Computed values

With HSE06, we obtain for a sheet of Bi2Se3 (two layers, turned 180°, Se over Bi) an electron affinity of 4.92 eV. Calculations on WSeS [P-6m2] (4 + 4 superlattice) with optB88-vdW yield a computed band gap of 0.69 eV. In the lab, WSeS (P3m1) shows an optical gap of 1.9 eV (film, 1 layer, 0 K, photoluminescence). Calculations on a sheet of GeBi2SeTe3 (two layers, turned 180°, Se over a deeper Te) with LDA (remark: doubtful: it includes the strain energy of another functional's geometry) yield a binding energy of the two layers of 0.233 J/m². Calculations on an atomically thin sheet of tin(IV) sulfide (bilayer, 180° twist, S on top of S) with rVV10 yield an electron affinity of 5.47 eV. With PBE+D3(BJ), we obtain for an atomically thin sheet of cadmium(II) chloride (bilayer, 0° twist, Cl atop Cd) an electron affinity of 4.23 eV. With r2SCAN, we obtain for cubic BaTiO3 [Pm-3m] a lattice constant a of 3.994 Å, a density of 6.078 g/cm³, a mean distance to the nearest neighbour of 2.162 Å and a mean distance from Ti to its 6 nearest neighbours of 1.997 Å. When it is measured, a = 3.98 Å (perovskite (E2_1), indexed as cubic perovskite type) and the density is 6 g/cm³ (cubic perovskite, approximate). Calculations on trigonal Nb5TaC3N3 [P31m] ((1,1) superlattice) with r2SCAN yield a volume of 10.9 Å³ per atom. With HSE06@PBE, we obtain for a sheet of InGaTe2 (two layers, parallel, Te over Te) a computed smallest direct gap of 1.718 eV.